{"formula": "B11 TiAg", "sg": "P4/nmm", "xc": "GGA-PBE", "mean atomic volume [Å^3/atom]": 17.5, "experimental value": "TiAg (P4/mmm): volume = 17.17 Å³/atom (diffraction)"}